Computed values

Crystal; Space group; expt.; Theory; Result
wurtzite CdS; P63mc; a = 4.135, c = 6.749 Å (wurtzite, 298 K); DFT-r2SCAN; "lattice constant a 4.162 Å; lattice constant c 6.760 Å"
NaCeP2Se6; P21/c; -; DFT-r2SCAN; "lattice constant a 12.266 Å; lattice constant b 7.757 Å; lattice constant c 11.759 Å; cell angle β 111.67 degrees"
D024 ZrPd3; P63/mmc; a = 5.612, c = 9.232 Å (D0_24); rev-vdW-DF2; "lattice constant a 5.646 Å; lattice constant c 9.279 Å"
chalcopyrite AgGaTe2; -; a = 6.301, c = 11.96 Å (chalcopyrite, 298 K); vdW-DF-cx; "lattice constant a 6.320 Å; lattice constant c 12.101 Å"
UAl3; Pm-3m; a = 4.265 Å (powder, 293 K, X-ray diffraction); HSE06+D3; lattice constant a 4.215 Å
Th3P4-type La3S4; -; a = 8.724 Å (single crystal, 300 K); rVV10; lattice constant a 8.813 Å
Ca4GdO(BO3)3; Cm; a = 8.105, b = 16.032, c = 3.56 Å (295 K, powder XRD, on the paper's own axes); HSEsol; "lattice constant a 8.022 Å; lattice constant b 15.877 Å; lattice constant c 3.525 Å; cell angle β 101.30 degrees"
RbAg2SbS4; P3221; a = 6.63, c = 16.7 Å (crystal structure determination); MS2; "lattice constant a 6.660 Å; lattice constant c 16.765 Å"
tetragonal TlInTe2; -; a = 8.48, c = 7.189 Å (tetragonal TlSe-type (B37), powder, X-ray diffraction); DFT-PBE; "lattice constant a 8.711 Å; lattice constant c 7.314 Å"
Cs2SnP2Se6; P21/c; -; vdW-DF3-opt2; "lattice constant a 10.117 Å; lattice constant b 12.978 Å; lattice constant c 10.847 Å; cell angle β 93.99 degrees"
antifluorite Na2S; -; a = 6.539 Å (antifluorite); r²SCAN0; lattice constant a 6.493 Å
TmAu2; I4/mmm; a = 3.644, c = 8.896 Å (diffraction); LAK; "lattice constant a 3.743 Å; lattice constant c 9.132 Å"